With DFT (PBEsol), we obtain for orthorhombic CaCd2Zn2Te5 (space group Imm2, #44) (remark: without LO-TO splitting) an ω_max(Γ) of 235 1/cm.
Calculations on rhombohedral Rb3WO3F3 (space group R3, #146) with mBEEF yield a formation enthalpy of -2.75 eV per atom.
With DFT (PBEsol), we obtain for ZrNb3C3 (space group R3m) a volume of 12.7 Å³/atom.
Calculations on Zr3Ni2Ga (space group P4/mmm) with DFT (r2SCAN) yield a computed band gap of 0.00 eV.
With DFT (PBEsol), we obtain for MoSi2-type Cr2Al (-1% uniaxial strain along [100]) a volume of 12.2 Å³/atom.
Calculations on CoVO3 (space group Cmcm) with hybrid DFT (HSE06) yield a formation enthalpy of -2.24 eV per atom.
Calculations on orthorhombic NaYLuF7 (space group Amm2, #38) with PET-MAD-S 1.6+D3(BJ) (machine-learned potential) (remark: without LO-TO splitting) yield an ω_max(Γ) of 538 1/cm.
Calculations on trigonal Ti3TeSe5 (space group P31m, #157) with rVV10 yield a formation enthalpy of -1.01 eV per atom.
Calculations on Nb2Mo2SSe7 (space group P3m1) with GFN1-xTB (tight binding) (remark: doubtful: it relaxed to a cell whose proportions differ from the given one's by over 8%) yield a volume of 18.5 Å³/atom.
Calculations on CuO (space group P42/mmc) with PET-OMAD-S (machine-learned potential) yield a volume of 10.7 Å³/atom. Measurements on CuO (C2/c) find a volume of 10.13 Å³/atom (diffraction).
With LDA (VWN), we obtain for tetragonal LaNb2Ru3 (space group P4/mmm, #123) a near-Fermi-level density of states (DOS, window half-width ≈ 0.4 eV) of 0.698 states/eV per atom.
Calculations on tetragonal MgHfN2 (space group I41/amd, #141) (+3.6% uniaxial strain along [100], other dimensions held) with WC yield a computed band gap of 0.66 eV.
With MACE-MPA-0+D3(BJ) (machine-learned potential), we obtain for triclinic Mo4Se5STe2 (space group P1, #1) a lowest ω_opt(Γ) (< 0 if imaginary) of 48.17 1/cm.
With DFT (r2SCAN), we obtain for monoclinic Cd3ZnSe3Te (space group Cm, #8) (remark: without LO-TO splitting) an ω_max(Γ) of 194 1/cm.
With r²SCAN+D3(BJ), we obtain for orthorhombic Tl4O4Cl2IBr (space group Fmm2, #42) (remark: doubtful) a harmonic average of the effective mass of holes over crystal directions of 0.855 m0.
With HSE12, we obtain for tetragonal SrMgPtGe2 (space group I-4m2, #119) (+2.25% biaxial strain in the (001) plane) a near-Fermi-level density of states (DOS, window half-width ≈ 0.2 eV) of 0.268 states/eV per atom, an energy difference ΔE with respect to the unstrained lattice of 8.784 meV/atom and a half-trace of the in-plane stress tensor (compression negative) of 2.883 GPa.